Calculations on S4 Sn1 Ti1 [P-3m1] with r2SCAN+rVV10 (remark: without LO-TO splitting) yield a highest phonon wavenumber at q = 0 (without LO–TO splitting) of 380 cm-1.

Calculations on TaBaSe2 [P-6m2] with PBEsol (remark: without LO-TO splitting) yield a highest phonon wavenumber at q = 0 (without LO–TO splitting) of 261 cm-1.

Calculations on β-NaS (external pressure of 4 GPa) with PBE (remark: without LO-TO splitting) yield a highest phonon wavenumber at q = 0 (without LO–TO splitting) of 447 cm-1. Experimentally, NaS (P63/mmc) at ambient pressure has a highest zone-centre phonon of 450 cm⁻¹ (powder, Raman).

Calculations on Ga4PAs3 [P-4m2] with PBEsol (remark: without LO-TO splitting) yield a highest phonon wavenumber at q = 0 (without LO–TO splitting) of 348 cm-1.

Calculations on Hf1 S1 Se1 [P3m1] (uniaxially strained by +0.75% along [1-100]) with rev-vdW-DF2 (remark: without LO-TO splitting) yield a highest phonon wavenumber at q = 0 (without LO–TO splitting) of 300 cm-1.

With PBE, we obtain for rock-salt VC [Fm-3m] (remark: without LO-TO splitting) a highest phonon wavenumber at q = 0 (without LO–TO splitting) of 541 cm-1.

Calculations on a 2D form of Bi1 Cl1 Hf1 (isotropic in-plane strain of +3%) with PET-OMat-S (machine-learned potential) (remark: without LO-TO splitting) yield a highest phonon wavenumber at q = 0 (without LO–TO splitting) of 247 cm-1.

With PET-MAD-S 1.6 (machine-learned potential), we obtain for Si2 Ta1 Ti1 [Pmmm] (cell parameters taken from TiVSi2) (remark: without LO-TO splitting) a highest phonon wavenumber at q = 0 (without LO–TO splitting) of 438 cm-1.

Calculations on Rh3 Si2 [P-3m1] ((0001) biaxial strain, ε = +1%) with r2SCAN (remark: without LO-TO splitting) yield a highest phonon wavenumber at q = 0 (without LO–TO splitting) of 349 cm-1.

Calculations on KLi6Sc [R-3m] with PET-OMat-S (machine-learned potential) (remark: without LO-TO splitting) yield a highest phonon wavenumber at q = 0 (without LO–TO splitting) of 357 cm-1.

With PBEsol, we obtain for Cu3 Sb1 Te4 [Pm-3m] (remark: without LO-TO splitting) a highest phonon wavenumber at q = 0 (without LO–TO splitting) of 209 cm-1.

With PBEsol, we obtain for LiInSe2 [Pna21] (remark: without LO-TO splitting) a highest phonon wavenumber at q = 0 (without LO–TO splitting) of 352 cm-1.

Calculations on cubic Ag2O [Pn-3m] with LDA+U (remark: without LO-TO splitting) yield a highest phonon wavenumber at q = 0 (without LO–TO splitting) of 599 cm-1. Experimentally, Ag2O (Pn-3m) has a highest zone-centre phonon of 540 cm⁻¹ (powder, 300 K, far-infrared absorption).

With MACE-MPA-0 (machine-learned potential), we obtain for Ag2 Au3 Cu2 In2 [P3m1] (remark: without LO-TO splitting) a highest phonon wavenumber at q = 0 (without LO–TO splitting) of 150 cm-1.

With rigid-ion Morse (force field), we obtain for Al2 O3 [R3m] (remark: without LO-TO splitting) a highest phonon wavenumber at q = 0 (without LO–TO splitting) of 883 cm-1. Measurements on Al2 O3 (corundum, R-3c) find a highest zone-centre phonon of 751 cm⁻¹ (ceramic, Raman backscattering).

Calculations on Al2 Ru1 [I4/mmm] with PBEsol (remark: without LO-TO splitting) yield a highest phonon wavenumber at q = 0 (without LO–TO splitting) of 447 cm-1.

Calculations on dhcp Al [P63/mmc] ((0001) biaxial strain, ε = +3%) with revPBE (remark: without LO-TO splitting) yield a highest phonon wavenumber at q = 0 (without LO–TO splitting) of 330 cm-1.

Calculations on Si1 Ti1 [Cmmm] ((100) biaxial strain, ε = +2.4%) with PBE (remark: without LO-TO splitting) yield a highest phonon wavenumber at q = 0 (without LO–TO splitting) of 330 cm-1.

With PBE, we obtain for Cs2 I6 Te1 [Fm-3m] (remark: without LO-TO splitting) a highest phonon wavenumber at q = 0 (without LO–TO splitting) of 152 cm-1.

Calculations on ZnSiN2 [P3m1] (-0.5% uniaxial strain along [0001]) with PBEsol (remark: without LO-TO splitting) yield a highest phonon wavenumber at q = 0 (without LO–TO splitting) of 1003 cm-1.

Calculations on Co1 Ni2 Pd1 [Cmmm] with MACE-MPA-0 (machine-learned potential) (remark: without LO-TO splitting) yield a highest phonon wavenumber at q = 0 (without LO–TO splitting) of 271 cm-1.

Calculations on Ga1 In1 P2 [P3m1] with PBEsol (remark: without LO-TO splitting) yield a highest phonon wavenumber at q = 0 (without LO–TO splitting) of 353 cm-1. As measured, Ga1 In1 P2 (alloy, F-43m) has a highest zone-centre phonon of 372 cm⁻¹ (infrared transmission).

Calculations on O6 Pb1 Sr2 Zr1 [Fm-3m] (external pressure of 2.5 GPa) with SevenNet-0 (machine-learned potential) (remark: without LO-TO splitting) yield a highest phonon wavenumber at q = 0 (without LO–TO splitting) of 810 cm-1.

Calculations on Bi1 La1 Lu2 O6 [P-3m1] with SevenNet-0 (machine-learned potential) (remark: without LO-TO splitting) yield a highest phonon wavenumber at q = 0 (without LO–TO splitting) of 557 cm-1.

With EAM (force field), we obtain for Au1 Ni2 Pd1 [I-4m2] (remark: without LO-TO splitting) a highest phonon wavenumber at q = 0 (without LO–TO splitting) of 213 cm-1.

With EAM (force field), we obtain for Fe7 W1 [Im-3m] (remark: without LO-TO splitting) a highest phonon wavenumber at q = 0 (without LO–TO splitting) of 324 cm-1.

Calculations on Au1 Li1 O6 Ta2 [R3] with SevenNet-l3i5 (machine-learned potential) (remark: without LO-TO splitting) yield a highest phonon wavenumber at q = 0 (without LO–TO splitting) of 847 cm-1.

With PBE+D3(BJ), we obtain for Mo2 S2 Se1 Te1 [P3m1] ((0001) biaxial strain, ε = -3%) (remark: without LO-TO splitting) a highest phonon wavenumber at q = 0 (without LO–TO splitting) of 440 cm-1.

With SevenNet-0 (machine-learned potential), we obtain for Pb2SnZr3O9 [P-3m1] (remark: without LO-TO splitting) a highest phonon wavenumber at q = 0 (without LO–TO splitting) of 807 cm-1.

With PET-OMat-S (machine-learned potential), we obtain for Ba1 Fe2 O6 Sn1 [P4/mmm] (remark: without LO-TO splitting) a highest phonon wavenumber at q = 0 (without LO–TO splitting) of 562 cm-1.

Calculations on ThCr2Si2-type LaPd2As2 (biaxially strained by +2% in the (001) plane, cell otherwise fixed) with PBE (remark: without LO-TO splitting) yield a highest phonon wavenumber at q = 0 (without LO–TO splitting) of 211 cm-1.

Calculations on Ge1 Ta1 [P63/mmc] with r2SCAN (remark: without LO-TO splitting) yield a highest phonon wavenumber at q = 0 (without LO–TO splitting) of 286 cm-1.